DFT results

AlGa2P2As (Imm2), O substituting for P (next to 2 Al and 2 Ga), 1 in 10
functional: GGA-PBE
lattice constant a: 3.889 Å
lattice constant b: 3.947 Å
lattice constant c: 16.71 Å
mean distance from the doped site to its 4 nearest neighbours: 2.266 Å
change in volume per atom: -1.717 %

ordered Zr0.5Ti0.5O2 (C2/m)
functional: r²SCAN
lattice constant a: 12.74 Å
lattice constant b: 3.871 Å
lattice constant c: 6.794 Å

BiSb3Se2Te4, 2D slab
functional: GGA-PBE
lattice constant a: 4.247 Å
lattice constant b: 7.369 Å
height between the outermost atoms: 7.162 Å

ordered NbWS0.5Se3.5 (Pm), As incorporated on the Se sublattice (AsSe) (site 7 of 7), substitution level 1/14
functional: PBE+D3(BJ)
lattice constant a: 5.743 Å
lattice constant b: 3.318 Å
lattice constant c: 12.63 Å
mean distance from the doped site to its 3 nearest neighbours: 2.608 Å
change in volume per atom: -0.651 %

beta-BaZn2As2
functional: GGA-PBEsol
lattice constant a: 4.082 Å
lattice constant c: 13.33 Å
density: 6.252 g/cm³
mean distance to the nearest neighbour: 2.723 Å
shortest distance between two atoms: 2.554 Å
experiment: a = 4.12, c = 13.578 Å (powder, XRD)

HfSSe, sheet
functional: GGA-PBE
lattice constant a: 3.705 Å
height between the outermost atoms: 3.014 Å

CdZnTe2 (R3m)
functional: GGA-PBE
lattice constant a: 4.506 Å
lattice constant c: 22.20 Å
density: 5.526 g/cm³
mean distance to the nearest neighbour: 2.719 Å
shortest distance between two atoms: 2.668 Å

yttrium scandate (YScO3) (R32)
functional: r²SCAN
lattice constant a: 5.582 Å
lattice constant c: 14.60 Å

Zr3N2O3 (Cmc21), C incorporated on the N sublattice (CN) (4-fold site), 12.5% C doping
functional: GGA-PBE
lattice constant a: 4.018 Å
lattice constant b: 10.79 Å
lattice constant c: 10.82 Å
mean distance from the doped site to its 4 nearest neighbours: 2.233 Å
change in volume per atom: 0.618 %

ordered Zr0.5Ti0.5PtSi2 (Pm), Au incorporated on the Pt sublattice (AuPt) (site 1 of 2), 25% Au doping
functional: r²SCAN
lattice constant a: 4.790 Å
lattice constant b: 3.623 Å
lattice constant c: 7.405 Å
mean distance from the doped site to its 6 nearest neighbours: 2.725 Å
change in volume per atom: 2.005 %

indium monotelluride (InTe) (Fm-3m)
functional: GGA-PBEsol
lattice constant a: 6.139 Å
density: 6.959 g/cm³
mean distance to the nearest neighbour: 3.070 Å
shortest distance between two atoms: 3.070 Å
experiment: a = 6.154 Å (NaCl type, metastable, retained from high pressure, X-ray powder diffraction); InTe (tetragonal, I4/mcm): density 6.29 g/cm³

InB2N3 (P63/mcm), Si incorporated on the B sublattice (SiB), substitution level 1/12
functional: DFT-LDA
lattice constant a: 4.870 Å
lattice constant c: 6.960 Å
mean distance from the doped site to its 3 nearest neighbours: 1.652 Å
change in volume per atom: 0.767 %

TlPb (R-3m)
functional: DFT-LDA
lattice constant a: 3.428 Å
lattice constant c: 16.64 Å

3R-tungsten disulphide (R3m)
functional: PBE+D3(BJ)
lattice constant a: 3.157 Å
lattice constant c: 18.11 Å
density: 7.904 g/cm³
mean distance to the nearest neighbour: 2.407 Å
mean distance from S to its 3 nearest neighbours: 2.407 Å
experiment: a = 3.162, c = 18.35 Å (3R), density 7.73 g/cm³ (3R)

CsK5Cl6 (C2/m), Te incorporated on the Cl sublattice (TeCl) (next to 6 K), 5.56% Te doping
functional: GGA-PBE
lattice constant a: 15.38 Å
lattice constant b: 4.627 Å
lattice constant c: 13.09 Å
mean distance from the doped site to its 6 nearest neighbours: 3.428 Å
change in volume per atom: 2.561 %

MgGeCS (Pmm2)
functional: r²SCAN
lattice constant a: 3.345 Å
lattice constant b: 3.635 Å
lattice constant c: 5.495 Å
density: 3.505 g/cm³
mean distance to the nearest neighbour: 2.103 Å
mean distance from S to its 4 nearest neighbours: 2.428 Å